Computed values

* RbK2LaBr6 [R3], +1% biaxial strain in the (0001) plane: PBEsol ε_s 5.8
* HfYB4 [No. 191], 1/1 SL: HSE06 E_form -0.87 eV per atom
* ordered GeS1.5Te0.5 [No. 156]: rSCAN density of states N(E) averaged over approximately E_F ± 0.2 eV 0.345 states/eV per atom
* GaCdBaGe2 [No. 119]: HSEsol computed bandgap 0.00 eV
* TaRh [P4/mmm]: r2SCAN volume per atom 15.7 Å³/atom
* TaAsO5 [No. 129]: PBEsol B_0 138 GPa
* Pd6Ge2S [No. 189]: r2SCAN density of states N(E) averaged over approximately E_F ± 0.2 eV 0.354 states/eV per atom
* antifluorite K2Te: PBEsol volume per atom 44.3 Å³/atom; vs experiment: volume 45.15 Å³/atom (diffraction)
* TiNbSSe3 [No. 156]: rVV10 volume per atom 22.1 Å³/atom
* In3CuP2S2 [No. 115]: r2SCAN (remark: doubtful: the gap is so narrow that the bands may be inverted) harmonic average of the effective mass of holes over crystal directions 0.241 mₑ
* V2NbC2 [No. 166]: RPA@r2SCAN E_form -0.55 eV per atom
* MoNa2OBr5 [No. 107]: HSE06 (remark: not the ground state; doubtful: two programs disagree under PBEsol) cell length c 11.48 Å